First-principles data

Formula & Space group & System & Functional & Result & expt. \\
\hline
calcium carbide-I & - & - & rSCAN & computed smallest direct gap 2.705 eV & - \\
zinc-blende ZnO & - & +0.75% biaxial strain in the (001) plane & PET-OMat-S (machine-learned potential) & volume 12.4 Å³/atom & unstrained ZnO (P63mc): volume 11.80 Å³/atom (diffraction) \\
hexagonal AlSrSi & P-6m2, No. 187 & - & DFT (PBE) & energy of formation -0.40 eV/atom & - \\
cubic CuLi2Ge & F-43m, No. 216 & - & PET-OMat-S (machine-learned potential) & longitudinal speed of sound in a polycrystal 4.998 km/s; transverse speed of sound in a polycrystal 2.985 km/s; elastic Debye temperature 416.2 K & - \\